* PbGeSe2 [Cm]: r2SCAN+rVV10 calculated band gap 0.51 eV
* Y4N2Te3(010) slab [C2/m, #12], t_film = 4.0 Å: hybrid DFT (HSE06) calculated band gap 2.92 eV
* Sc3RhGaAl2Sn2(010) slab [Amm2, #38], t_film = 17.9 Å: hybrid DFT (HSE06) calculated band gap 0.00 eV
* Ag4Al2Ga [Pm, #6]: hybrid DFT (HSE06) calculated band gap 0.00 eV
* Cu3AgIn4Te8 [R3m, #160]: DFT (r2SCAN) calculated band gap 0.00 eV
* ZrMo2O8 [Pmn21]: hybrid DFT (HSE06) calculated band gap 4.57 eV
* Fe6PdNi5 [Cmmm], (010) surface, 10.6 Å film: hybrid DFT (HSE06) calculated band gap 0.00 eV
* Ta4N3 [Fmmm, #69]: hybrid DFT (HSE06) calculated band gap 0.00 eV
* In2GaP2As [Cm], (010) surface, 8.2 Å film: hybrid DFT (HSE06) calculated band gap 1.88 eV
* MgCN2 (magnesium cyanamide) [Pnma, #62]: HISS calculated band gap 6.46 eV
* Ti2PtS4Se2 [Cm, #8]: HSE06+D3 calculated band gap 1.01 eV
* PtTa2S4Se2 [C2/m, #12], ultrathin sheet, 1 monolayer: HSE06+D3(BJ) calculated band gap 0.00 eV
* niobium trisulfide-I [P-1, #2]: GAM calculated band gap 0.48 eV; vs measured: band gap 1.0 eV (photoconduction edge)
* FeCo3Ga2(110) slab [P4/mmm, #123], t_film = 6.0 Å: PBEsol+DMFT calculated band gap 0.00 eV
* Sc2Ag3 [I4/mmm, #139]: SG4 calculated band gap 0.00 eV
* LuAlO3 (LuAP) [Pm-3m, #221]: HISS calculated band gap 5.50 eV
* MgSc4C2S(11-20) slab [P-6m2, #187], t_film = 5.0 Å: DFT (PBEsol) calculated band gap 0.00 eV
* NiAs-type magnesium telluride: hybrid DFT (HSE06) calculated band gap 1.48 eV; vs measured: MgTe (phase not stated): band gap 3.6 eV
* Ba2SmCu3O6 [P4/mmm, #123]: DFT (r2SCAN) calculated band gap 0.00 eV
* ScPtSn [F-43m]: WC calculated band gap 0.00 eV
* Zr2GaC [R-3m, #166]: DFT (r2SCAN) calculated band gap 0.00 eV
* Cs3Rb2CuSb2(11-20) slab [R-3m, #166], t_film = 12.5 Å: HISS calculated band gap 0.87 eV
* La2RuPd [Fm-3m, #225]: optB88-vdW calculated band gap 0.00 eV
* La3Pt4Zn4 [Immm, #71]: DFT (r2SCAN) calculated band gap 0.00 eV
* CuBSTe [I2_12_12_1, #24]: DFT (PBEsol) calculated band gap 0.71 eV
* PbSbO2I, film, in (110) orientation,, slab thickness of about 11 Å, surface indexed in the ordered cell: hybrid DFT (HSE06) calculated band gap 3.23 eV
* Ca4YIn5(110) slab [P4/mmm, #123], t_film = 8.0 Å: HISS calculated band gap 0.00 eV
* MnAu3 [I4/mmm, #139]: hybrid DFT (HSE06) calculated band gap 0.00 eV
* LaAu2Ag2(100) slab [I4/mmm, #139], t_film = 6.0 Å: EV93 calculated band gap 0.00 eV
* ordered In0.8Ga0.2P(100) slab [I-4m2, #119], t_film = 6.1 Å: hybrid DFT (HSE06) calculated band gap 1.10 eV; vs measured: bulk In0.8Ga0.2P (alloy, F-43m): band gap 1.54 eV (single crystal, 300 K, direct, absorption)
* YAuBi2, (101) film, about 8 Å thick ({112} on the underlying tetragonal axes), with Sb for the outermost Bi: BEEF-vdW calculated band gap 0.00 eV
* InSbS [C2/m, #12], ultrathin sheet, N = 4 layers: HSEsol calculated band gap 1.60 eV